DFT results

LaRe3B2 [P6/mmm, #191]
functional: r2SCAN meta-GGA
density: 13.88 g/cm³
energy above competing phases: 226 meV/atom
cohesive energy: 6.56 eV/atom
states at Fermi level: 0.78 per eV per atom

ZrTaB4 [P6/mmm, #191]
functional: GGA-PBE
formation energy: -0.86 eV/atom

NdOs2B2 [Fddd, #70]
functional: GGA-PBE
bulk modulus: 195 GPa

Sb2Se2S [Pnma, #62]
functional: HSEsol
net magnetic moment: 0.00 μB/atom

PaCBr [Pmmn, #59]
functional: r²SCAN+rVV10
density: 7.06 g/cm³
cohesive energy: 6.38 eV/atom

Ni2CoCl6 [P-31m, #162]
functional: GGA-PBE
volume: 24.0 Å³/atom

Pt3Bi4Te2 [P31m, #157]
functional: rev-vdW-DF2
net magnetic moment: 0.00 μB/atom

GaSi6P [I-4, #82]
functional: r²SCAN+rVV10
density: 2.80 g/cm³
energy above competing phases: 113 meV/atom
cohesive energy: 4.45 eV/atom

Ba2AgTeO6 [I4/m]
functional: r2SCAN meta-GGA
density: 6.82 g/cm³
cohesive energy: 4.51 eV/atom

Y2Bi2Th3O12 [I4/mmm, #139]
functional: r²SCAN+rVV10
density: 8.63 g/cm³
energy above competing phases: 34 meV/atom
cohesive energy: 6.90 eV/atom

MgBeH4 [Cmcm, #63]
functional: r2SCAN meta-GGA
calculated least direct gap: 4.08 eV

LaIr3B2 [P6/mmm, #191], compare: mixture
functional: GGA-PBEsol
volume in PBEsol: 13.65 Å³ per atom
formation energy in PBEsol: -0.654 eV per atom
experiment: volume = 13.82 Å³/atom (diffraction)

CsK2Au3Bi2 [R-3m]
functional: HSE06 hybrid DFT
calculated band gap: 1.20 eV

Au2O2(NO3) [C2/m, #12]
functional: r²SCAN+rVV10
calculated band gap: 0.11 eV

RuTeSe [P2/m, #10]
functional: r2SCAN meta-GGA
net magnetic moment: 0.00 μB/atom

OsBe [Pm-3m, #221]
functional: r2SCAN meta-GGA
volume: 10.8 Å³/atom

Fe3Ga2Ge3 [P-4n2]
functional: r2SCAN meta-GGA
volume: 13.9 Å³/atom

CaCu2Ga [R-3m, #166]
functional: r2SCAN meta-GGA
density: 5.21 g/cm³
energy above competing phases: 12 meV/atom
cohesive energy: 3.47 eV/atom
states at Fermi level: 0.38 per eV per atom

Zn3MnSe4 [P-43m, #215]
functional: r²SCAN+rVV10
density: 5.10 g/cm³
energy above competing phases: 20 meV/atom
cohesive energy: 3.25 eV/atom

Al3BO6 [P21]
functional: r2SCAN meta-GGA
volume: 8.2 Å³/atom

Lu3Co9In2 [Cmmm, #65]
functional: r2SCAN meta-GGA
density: 9.73 g/cm³
energy above competing phases: 9 meV/atom
cohesive energy: 4.51 eV/atom
states at Fermi level: 0.71 per eV per atom

Co4N [Pm-3m]
functional: GGA-PBE
net magnetic moment: 1.27 μB/atom

BaMgMo2O8 [C2/c]
functional: HSE06 hybrid DFT
volume: 16.9 Å³/atom

Li2Tl(CN)3 [Cm, #8]
functional: r2SCAN meta-GGA
volume: 17.7 Å³/atom